First-principles data

compound  space group  case  measured  functional  remark  calculated band gap [eV]
Mn3N  P6322  +0.8% biaxial strain in the (10-10) plane  -  DFT-HSE06  -  0.00
Pb6CdSTe6  R3m  +1% biaxial strain parallel to (0001)  -  DFT-HSE06  -  1.03
Sn4PbSe5  I4/m  uniaxial [100] strain of +1.2%  -  DFT-r2SCAN  -  0.00
monoclinic AgCNS  -  under +6.75% shear between [100] and [010]  AgCNS (C2/c): band gap = 3.4 eV (powder, nanostructure, diffuse reflectance)  GW (G0W0 from r2SCAN)  -  3.80
Au3Cu3P2S8  P1  -  -  DFT-HSE06  -  2.50
WMo2O6  C222  -  -  DFT-HSE06  -  0.00
NiPt3S4  Fmmm  -  -  GFN1-xTB (tight binding)  doubtful: it relaxed to a cell whose proportions differ from the given one's by over 8%  0.00
cubic perovskite BaTiO3  -  under +3% shear between [001] and [110]  unstrained BaTiO3 (Pm-3m): band gap = 3.41 eV (thermal gap from high-temperature equilibrium conductivity (above 600 C), conductivity minimum vs PO2)  LDA+SOC  -  1.65
VCr  Imma  -  -  SCAN  -  0.00
ordered LaP0.2Sb0.8  I4/mmm  biaxially strained by +3.6% in the (001) plane, cell otherwise fixed  -  DFT-r2SCAN  -  0.00
Ir4Ni  C2/m  at 8 gigapascals  -  PBEsol+DMFT  -  0.00
InBAs2  Cm  -  -  DFT-PBEsol  -  0.00
YBO2Se  Cmc21  uniaxial [010] strain of +1.2%  unstrained YBO2Se (Cmc21): band gap = 3.45 eV (optical)  B1WC  -  3.40
ordered In0.5Ga0.5BAs2  Cm  at 2.5 gigapascals  -  SCAN  -  0.40
ZrCo6P4  P-6m2  +2.4% biaxial strain parallel to (10-10)  -  PBEsol+DMFT  -  0.00
ordered CsLaTe0.5Se1.5  P3m1  -  -  PBE0  -  3.05
CaZnO2  P21/m  at 2 gigapascals  -  DFT-HSE06  -  3.70
KGaGeO4  I-4  -  -  M11-L  -  3.93
2H-BaNiO3  P63/mmc  -1% biaxial strain parallel to (11-20)  -  TPSSh  -  2.56
Xe  Im-3m  at 3 gigapascals  Xe (Fm-3m) at ambient pressure: band gap = 9.33 eV (limit of the j=3/2 exciton series)  HSE06+D3  -  7.59
MgZnO2  Cm  -1.6% biaxial strain in the (001) plane  Mg0.5Zn0.5O (alloy): band gap = 4.5 eV (film, metastable solid solution)  PBEsol+D3  -  1.92
BeMg4S5  R3m  -  -  DFT-HSE06  -  4.58
BaNiSn3  I4mm  -  -  DFT-HSE06  -  0.00
wolframite-type GaTaO4  -  +1% biaxial strain parallel to (010)  unstrained GaTaO4 (P2/c): band gap = 4.61 eV (powder, diffuse reflectance)  DD-RSH-CAM  -  6.36
SbH3  Ama2  -  -  DFT (LDA)  -  1.32
NaBaLaBr6  P3  -1% biaxial strain parallel to (0001)  -  DFT-HSE06  -  5.23
ordered SnSe0.25S0.75Te  Cm  under +3.6% shear between [010] and [100]  -  HSE06+D3(BJ)  -  0.00
C6H4F8N2O6  P-1  -1.5% [100] uniaxial strain, lateral dimensions fixed  -  r2SCAN+rVV10  -  4.77
MgCdAgInS4  Cm  under +5.4% shear between [001] and [010]  -  DFT-HSE06  -  1.54
Nb4Ta3Mo2  P-3m1  -  -  DFT-HSE06  -  0.00
NbS2  P-6m2  at 2 gigapascals  NbS2 (P63/mmc) at ambient pressure: band gap = 0 eV (a metal, no gap)  TM  -  0.00
Cs2FeBrF6  I4/mmm  -  -  DFT (LDA)  -  0.00